Computed values

Compound & Symmetry & System & Functional & Remark & Result & measured \\
\hline
KLaTe2 & R-3m, rhombohedral & - & Boltzmann equation in the hybrid HSE06 & - & wave-like tunneling fraction of κ_L at 300 K from the Boltzmann transport equation with HSE06 3.26 %; max-to-min anisotropy ratio of the phonon thermal conductivity at 300 K from HSE06 BTE calculations 2.36; LTC in the most thermally resistive direction at 300 K from the phonon Boltzmann equation at the HSE06 level 1.21 W/(m K); average phonon linewidth as a percentage of frequency at 300 K from a BTE calculation at the HSE06 level 1.77 %; HSE06 lattice thermal conductivity κ_lat at 300 K, averaged over x, y and z 2.3 W/(m K) & - \\
HfPdCu & I4mm & - & the Boltzmann equation for a metal (r2SCAN, scaled by Ziman's formula, with PBEsol's spin-orbit correction) & - & ρ_ph(77 K) from Ziman's formula (r2SCAN, with any SOC correction) 3.19 micro-ohm cm & - \\
Sc5GeTe4 & I4/m, tetragonal & - & the Boltzmann equation for a metal (on r2SCAN's electron-phonon coupling, with PBEsol's spin-orbit correction) & - & electron MFP at 300 K (r²SCAN, incl. SOC correction if any) 4.7 nm; phonon-limited electrical resistivity at 300 K (r2SCAN, including any spin-orbit correction) 42.03 micro-ohm cm; 300 K resistivity of 8-nm-wide square nanowires from r2SCAN, corrected for spin-orbit interaction where applicable 42.0 micro-ohm cm; Drude momentum relaxation time of electrons at 300 K in r2SCAN, with any spin-orbit coupling correction included 10.6 fs; ratio of the largest to the smallest principal resistivity 1.61; phonon-limited electrical resistivity at 300 K in the lowest-resistivity direction 31.44 micro-ohm cm & - \\
chalcopyrite CuGaTe2 & I-42d & temperature: 300 & r²SCAN & - & largest principal value of the r2SCAN BTE lattice thermal conductivity tensor at 300 K 11.85 W/(m K); average LTC at 300 K excluding isotope scattering, from r2SCAN Boltzmann transport calculations 12.08 W/(m K); r2SCAN BTE 4ph share of heat-carrying phonon scattering at T = 300 K 14.8 %; phonon mean free path at 50% cumulative lattice thermal conductivity at 300 K (BTE, r2SCAN) 174.7 nm; aa component of the lattice thermal conductivity tensor at 300 K (BTE with r2SCAN force constants) 11.85 W/(m K); lattice thermal conductivity along the b axis at 300 K (BTE, r2SCAN) 11.85 W/(m K) & thermal conductivity 5.5 W/(m K) (polycrystal, 97% dense, 300 K, absolute steady-state method) \\
Be2SnSiSb4 & I-4, tetragonal & - & strained cells' levels (r2SCAN, without spin-orbit coupling) & - & electron DP constant 0.9 eV & - \\
GeW2O8(111) & P2/c, monoclinic & - & r²SCAN & - & surface energy σ 0.5 J m-2 & - \\
WRu7 & P-6m2, hexagonal & - & Eliashberg theory (on r2SCAN's linear response, with PBEsol's spin-orbit correction) & - & clean-limit coherence length (r2SCAN, with any SOC correction) 252 nm; electron–phonon coupling constant times mean square phonon energy (r2SCAN, including any spin–orbit correction) 281 meV²; ω_log 22.7 meV & - \\
HfW2O8 & C2/m & - & r2SCAN+rVV10 & - & largest principal value of the r2SCAN BTE lattice thermal conductivity tensor at 300 K 4.75 W/(m K) & - \\
Ti4NbC4 & C2/m, monoclinic & - & GGA-PBEsol & - & resistivity ρ at 300 K 19 micro-ohm cm & - \\
PbTbCuSe3 & Pnma & - & r²SCAN & - & incompressibility 52 GPa & - \\
Bi3SbTe6 & P21/m, monoclinic & - & r²SCAN & - & theoretical E_P at the smallest direct gap 1.36 eV & - \\
Pb4InTe5 & I4/mmm, tetragonal & - & r2SCAN+rVV10 & - & incompressibility 45 GPa & - \\
LiInGe2O6 & C2/c, monoclinic & - & the Bethe-Salpeter equation (on r2SCAN's bands, from G0W0's gap) & - & theoretical energy of the lowest optically active exciton (with E_g from G0W0) 5.08 eV & - \\
LaCu2Al4Si & Pmm2, orthorhombic & - & r²SCAN & - & ΔH_f -0.4 eV/atom & - \\
Ba3Pd2Au3 & Cmcm, orthorhombic & - & r2SCAN, for the best-conducting or the mean polarisation & above a zero of ε1 at 1.58 eV that is too damped to count & energy ħω_pl of the lowest plasma resonance (highest-conductivity or mean polarisation) 8.07 eV & - \\
ScNbSi & Pnma & - & r²SCAN & - & incompressibility 124 GPa & - \\
MnIrO4 & I41md, tetragonal & - & Boltzmann equation in r2SCAN & without scattering by spins & κ_L,max/κ_L,min at 300 K (r2SCAN, BTE) 1.22; lattice contribution to the thermal conductivity along the least conducting axis at 300 K, calculated by solving the BTE with the r²SCAN functional 43.79 W/(m K); isotropic average of the lattice thermal conductivity tensor at 300 K (Boltzmann transport, r2SCAN meta-GGA) 47.00 W/(m K) & - \\
Sr5Nb4O15 & P-3c1, trigonal & - & r2SCANh & - & theoretical electronic band gap 4.3 eV & optical gap 4.04 eV (at an unstated temperature, from the onset of diffuse reflectance, on a powder) \\
La4Zn2O(112) & I4/mmm, tetragonal & - & r²SCAN & - & WF 3.2 eV & - \\
LiTbO2 & Pnma, orthorhombic & - & r²SCAN & 4f moments left out & magnetic moment per atom 0.0 μ_B/atom & - \\
CoAuO2 & P63/mmc & - & r²SCAN & - & density ρ 10.92 g/cm³; signed distance to the hull of all other phases (positive above) -69 meV/atom; cohesive energy 4.38 eV/atom & - \\
KNbO(P2O7) & P21/c, monoclinic & - & r²SCAN & - & static dielectric constant ε_0 8 & - \\
RbSr(CO3)F & P-6m2, hexagonal & - & rev-vdW-DF2 & - & theoretical electronic band gap 4.0 eV & - \\
2H-silver gallium oxide(21-30) & - & - & r²SCAN & - & surface energy σ 1.0 J m-2 & - \\
Li5ScO4 & P2/m, monoclinic & - & HSE & - & theoretical electronic band gap 5.7 eV & - \\
Fe6Ge2B(21-30) & P-62m, hexagonal & - & r²SCAN & - & surface energy σ 1.8 J m-2 & - \\
In2(CN2)3 & R-3c & - & r²SCAN & - & G 31 GPa; Young's modulus of elasticity 82 GPa & - \\
6H-silicon carbide & - & - & HSE & - & theoretical electronic band gap 2.9 eV & band gap 3.0 eV (6H, 300 K) \\
Cs2NaMoBr6 & Fm-3m & - & r2SCAN+U+rVV10 & - & theoretical E_P at the smallest direct gap 0.00 eV; theoretical absorption onset offset E_onset − E_g 0.63 eV & - \\
Hg4Se3S & P3221, trigonal & - & r2SCAN+rVV10 & - & G 14 GPa; Young's modulus of elasticity 35 GPa & - \\
Ba2AgCoN2 & Pmmm, orthorhombic & - & r²SCAN & - & density ρ 6.31 g/cm³; signed distance to the hull of all other phases (positive above) 143 meV/atom; cohesive energy 3.92 eV/atom & - \\
MgGa2SnN4 & Pc & temperature: 900, bands: hse06, carriers: electrons, doping: 19 & strained cells' stresses (r2SCAN+rVV10) & - & longitudinal modulus used as AMSET input 280 GPa & - \\